Within WC, Ge substituting for P in LaCrP2O8 in P-3 (1 in 6) is found to have a calculated widest gap near the Fermi level of 2.129 eV and a calculated gap between filled and empty levels of 0.000 eV.

CuTi2O5 in C2/c was studied in r2SCAN meta-GGA, where its calculated widest gap near the Fermi level equals 1.038 eV and its calculated gap between filled and empty levels equals 1.038 eV.

Hf3Ge3N8 in C2, monoclinic was studied in WC, where its calculated widest gap near the Fermi level equals 1.735 eV and its calculated gap between filled and empty levels equals 1.735 eV.

Within HSE06 hybrid DFT, a Se substitutional on I (SeI) in Zn3AsBr2I in Pm, monoclinic (1 of 4 replaced) is found to have a calculated widest gap near the Fermi level of 1.815 eV and a calculated gap between filled and empty levels of 0.000 eV.

Within TASK, a S substitutional on N (SN) (site 1 of 6) in ordered In0.625Al0.375N in Pm, monoclinic (1 of 16 replaced) is found to have a calculated widest gap near the Fermi level of 1.677 eV and a calculated gap between filled and empty levels of 0.000 eV.

A neutral N-site vacancy (VN) in CuH3NCl in I213, cubic (48-site supercell) was studied in mBEEF, where its calculated widest gap near the Fermi level equals 2.346 eV and its calculated gap between filled and empty levels equals 0.000 eV.

Ag3NO3Se in R3c, rhombohedral was studied in HSE06 hybrid DFT, where its calculated widest gap near the Fermi level equals 1.855 eV and its calculated gap between filled and empty levels equals 1.855 eV.

A Zn substitutional on Ti (ZnTi) in rutile TiO2 in P42/mnm, tetragonal (1 of 8 replaced) was studied in r2SCAN meta-GGA, where its calculated widest gap near the Fermi level equals 2.454 eV and its calculated gap between filled and empty levels equals 0.000 eV. In the lab, undoped TiO2 (rutile, P42/mnm) shows a band gap of 3.03 eV.

CdZn3S2Te2 in Cm, monoclinic was studied in HSE06 hybrid DFT, where its calculated widest gap near the Fermi level equals 0.937 eV and its calculated gap between filled and empty levels equals 0.937 eV.

Neutral interstitial Cu (Cu_i) in ordered ZnS0.25Se0.75 in P3m1, trigonal (32-site supercell) was studied in v2-sregTM (remark: doubtful: the moment doesn't fit the electron count, so bands are partly filled on this k-mesh), where its calculated widest gap near the Fermi level equals 1.077 eV and its calculated gap between filled and empty levels equals 0.000 eV.

A Ru substitutional on Hf (RuHf) in HfSe3 in P21/m, monoclinic (1 of 8 replaced) was studied in HSE06 hybrid DFT, where its calculated widest gap near the Fermi level equals 0.984 eV and its calculated gap between filled and empty levels equals 0.984 eV. Experiment gives undoped HfSe3 (P21/m) a band gap of 1.02 eV.

A W substitutional on Nb (WNb) in La3NbO7 in C2221, orthorhombic (1 of 4 replaced) was studied in r²SCAN0, where its calculated widest gap near the Fermi level equals 2.774 eV, its calculated gap between filled and empty levels equals 2.623 eV, its net spin moment of the cell equals 1 μB and its largest spin moment on one atom equals 0.528 μB. In the lab, undoped La3NbO7 (phase not stated) shows a band gap of 3.9 eV (powder).